Computed values

[DFT (PBE)] GeSi5C5Sn (R3, No. 146) (remark: without LO-TO splitting): highest optical phonon frequency at Γ = 772 cm⁻¹
[vdW-DF-cx] AuZn (R-3m): average volume per atom = 16 A^3/atom; vs experiment: AuZn (Pm-3m): volume = 15.48 Å³/atom (diffraction)
[DFT (PBEsol)] LuYLa2O6 (P3m1, No. 156), -2.25% isotropic strain within the (0001) plane (remark: doubtful): electron effective mass m* = 1.41 m_e
[r2SCAN meta-GGA] Si5C4Ge (Imm2, No. 44), -1.5% isotropic strain within the (001) plane: maximum first-shell bond length around germanium = 2.275 Å, strain component in the direction normal to (001) = 1.083 %
[HSE06@PBE] strontium nitride chloride (R-3m, No. 166), under biaxial strain of +2% in the (0001) plane, other dimensions fixed: calculated bandgap = 3.0 eV
[DFT (PBE)] lithium chloride (P6_3mc, No. 186), +0.8% [0001] uniaxial strain: average volume per atom = 21 A^3/atom; vs experiment: unstrained LiCl (Fm-3m): volume = 17.00 Å³/atom (diffraction)
[DFT-LDA] BaSrTi2O6 (I4mm), +4.5% shear strain between [001] and [100]: hole conductivity effective mass (directional harmonic mean) = 1.135 m_e
[r2SCAN+rVV10+SOC] InS (P63/mmc): electron effective mass m* = 0.17 m_e; vs experiment: InS (orthorhombic, Pnnm): electron mass = 0.4 m_e